Calculated properties

AlN (space group Fm-3m) was studied in HSE06@PBE, where its theoretical minimum vertical band gap equals 7.247 eV. In experiments on AlN (F-43m), the smallest direct gap is 5.93 eV (film, spectroscopic ellipsometry). the FeB (001) surface (space group Pnma) (5.9 Å film) was studied in SevenNet-0 (machine-learned potential), where its surface formation energy equals 2.6 J/m^2. Within PBE+D3(BJ), ZrPtS2Se2 (space group Pm) (remark: without LO-TO splitting) is found to have a highest phonon wavenumber at q = 0 (without LO–TO splitting) of 337 cm^-1. Within revTPSS, the cubic CsO4Cl (001) surface (16.2 Å film) is found to have a valence band maximum below the vacuum level of 7.1 eV. Within WC, MnP-type ZrTe is found to have a DOS near EF (about ±0.2 eV) of 0.409 states/eV per atom. Within RPBE, CoAl2 (space group P2/m) is found to have a DOS near EF (about ±0.2 eV) of 0.545 states/eV per atom. Within PBE, Co (space group Fm-3m) is found to have a volume per atom of 11 Å^3/atom. In experiments on it, the volume is 11.17 Å³/atom (diffraction). Within LDA, a 2D form of BN (space group P-6m2) (3 layers) is found to have a valence band maximum below the vacuum level of 6.1 eV.